DFT results

Formula	Symmetry	Case	experiment	Functional	Remark	Theoretical Eg [eV]
Ta2TiSiC4	P3m1	+2% biaxial strain in the (10-10) plane, other dimensions held	-	HSE06 hybrid DFT	-	0.00
Bi4Se3Te3	R3m	uniaxial [11-20] strain of +2.4%, laterally clamped	-	HSE06+D3	-	0.63
YNaPb2S4	P2/m	-	-	HSE06 hybrid DFT	-	1.92
Y3LuTe2SeS	Pm	-	-	DFT (PBEsol)	-	0.00
NiGe2	C2/m	-	-	HSE06 hybrid DFT	-	0.00
In2Al2STe3	P3m1	-	-	HSE06+D3	-	1.23
WSe2	P-6m2	at 4 GPa	WSe2 (P-6m2): optical gap = 1.66 eV (film, 1 layer, 300 K, micro-photoluminescence)	GFN1-xTB (tight binding)	-	1.48
PuIn2	Cmmm	+0.75% biaxial strain in the (100) plane	-	HSEsol	not the ground state	0.00
K2MnGeF6	R-3	spins parallel	-	r2SCAN50	-	7.54
Cu4InGaAl2S8	Amm2	-	-	TASK	-	1.63
BiTe2	C2/m	-	-	DFT (PBEsol)	-	0.00
RbK2Cu3P2	R-3m	+2.25% [11-20] uniaxial strain	-	PBE0	-	2.79
CoIrNiSi6	P3m1	-	-	HSE06 hybrid DFT	-	0.00
Ba6Ni5O15	R32	at 6 GPa	-	HSE06 hybrid DFT	-	2.40
Hf4RhCu	Cmmm	-	-	r2SCAN meta-GGA	-	0.00
AlB2-type ZrB2	P6/mmm	+2% [0001] uniaxial strain	-	MS-PBEl	-	0.00